* ZrTiS2Se2 [P3m1]: rVV10 (remark: without LO-TO splitting) highest optical phonon frequency at Γ 328 cm-1
* In2GaAlP3Sb [Cm], -1% biaxial strain in the (001) plane: PET-OMAD-S (machine-learned potential) (remark: without LO-TO splitting) highest optical phonon frequency at Γ 388 cm-1
* tetragonal Zr2MoPd [P4/mmm, no. 123]: PBEsol (remark: without LO-TO splitting) highest optical phonon frequency at Γ 235 cm-1
* cubic ordered BaHf0.5Zr0.5O3 [Fm-3m, no. 225], under biaxial strain of -3% in the (001) plane, other dimensions fixed: HSE06 (remark: without LO-TO splitting) highest optical phonon frequency at Γ 912 cm-1
* monoclinic Rb2TlInO4 [P2/m, no. 10], under biaxial strain of -2% in the (010) plane: r²SCAN+D3(BJ)-ATM (remark: without LO-TO splitting) highest optical phonon frequency at Γ 482 cm-1
* tetragonal BaMgGa3 [I-4m2, no. 119]: PBEsol (remark: without LO-TO splitting) highest optical phonon frequency at Γ 234 cm-1
* orthorhombic Si4C3Ge [Pmm2, no. 25]: PBEsol (remark: without LO-TO splitting) highest optical phonon frequency at Γ 798 cm-1
* tetragonal CaPdAl6 [P4/mmm, no. 123], under biaxial strain of -2.4% in the (001) plane: HISS (remark: without LO-TO splitting) highest optical phonon frequency at Γ 409 cm-1
* tetragonal Ir3Pb2Al [P4/mmm, no. 123]: PBEsol (remark: without LO-TO splitting) highest optical phonon frequency at Γ 328 cm-1
* orthorhombic Nb3MoCN2 [Imm2, no. 44]: PBEsol (remark: without LO-TO splitting) highest optical phonon frequency at Γ 658 cm-1
* ZrNi2Si2 [I4/mmm]: PBEsol (remark: without LO-TO splitting) highest optical phonon frequency at Γ 501 cm-1
* KInCl4 [I-4]: LDA (remark: without LO-TO splitting) highest optical phonon frequency at Γ 332 cm-1
* rhombohedral Zn2ScAl3O8 [R-3m, no. 166]: r²SCAN+D3(BJ)-ATM (remark: without LO-TO splitting) highest optical phonon frequency at Γ 737 cm-1
* B19 MoIr, [001] axis strained by -3%, remaining dimensions unchanged: MACE-MPA-0 (machine-learned potential) (remark: without LO-TO splitting) highest optical phonon frequency at Γ 220 cm-1
* tetragonal YSi2: PBEsol (remark: without LO-TO splitting) highest optical phonon frequency at Γ 443 cm-1
* tetragonal CaCu2P2 [I4/mmm, no. 139]: PBEsol (remark: without LO-TO splitting) highest optical phonon frequency at Γ 377 cm-1
* CaSb2SnO6 [R3]: PBEsol (remark: without LO-TO splitting) highest optical phonon frequency at Γ 660 cm-1
* GaAlN2 [P4/mmm], +3% uniaxial strain along [100]: r2SCAN (remark: without LO-TO splitting) highest optical phonon frequency at Γ 696 cm-1
* orthorhombic NiAsS [Pmn21, no. 31]: PBEsol (remark: without LO-TO splitting) highest optical phonon frequency at Γ 352 cm-1
* MgAgCl3 [P-31m], +2.4% biaxial strain in the (11-20) plane, other dimensions held: PBEsol (remark: without LO-TO splitting) highest optical phonon frequency at Γ 292 cm-1
* TlScF6 [R-3], at 5 GPa: PBEsol (remark: without LO-TO splitting) highest optical phonon frequency at Γ 574 cm-1
* trigonal Pt3CuAl2 [P3m1, no. 156], under biaxial strain of +1.2% in the (0001) plane: r2SCAN (remark: without LO-TO splitting) highest optical phonon frequency at Γ 402 cm-1
* Ta2V4C3N3 [P3m1]: MACE-MPA-0 (machine-learned potential) (remark: without LO-TO splitting) highest optical phonon frequency at Γ 609 cm-1
* SnGeSi6 [P-42m]: GFN1-xTB (tight binding) (remark: without LO-TO splitting) highest optical phonon frequency at Γ 445 cm-1
* cubic K2SCl6 [Fm-3m, no. 225]: PBEsol (remark: without LO-TO splitting) highest optical phonon frequency at Γ 357 cm-1
* trigonal PbGe6Si [P3m1, no. 156]: PBEsol (remark: without LO-TO splitting) highest optical phonon frequency at Γ 355 cm-1
* orthorhombic MoSi2 [Cmcm, no. 63]: r2SCAN (remark: without LO-TO splitting) highest optical phonon frequency at Γ 361 cm-1 [experiment: MoSi2 (I4/mmm): highest zone-centre phonon = 440 cm⁻¹ (Raman scattering)]
* monoclinic SnSTe [C2/m, no. 12], under biaxial strain of +0.8% in the (100) plane: rev-vdW-DF2 (remark: without LO-TO splitting) highest optical phonon frequency at Γ 257 cm-1
* Sr2Au [Pnnm], +1.2% biaxial strain in the (010) plane: PBEsol (remark: without LO-TO splitting) highest optical phonon frequency at Γ 131 cm-1
* monoclinic ordered NaScS1.5Te0.5 [C2, no. 5], lattice parameters set to Na2Al2S3Te values: r2SCAN (remark: without LO-TO splitting) highest optical phonon frequency at Γ 396 cm-1
* orthorhombic LiTlBr2 [Cmcm, no. 63]: SevenNet-l3i5 (machine-learned potential) (remark: without LO-TO splitting) highest optical phonon frequency at Γ 322 cm-1
* Nb2GaC MAX phase [P63/mmc, no. 194], under biaxial strain of -1.5% in the (0001) plane: PBEsol (remark: without LO-TO splitting) highest optical phonon frequency at Γ 670 cm-1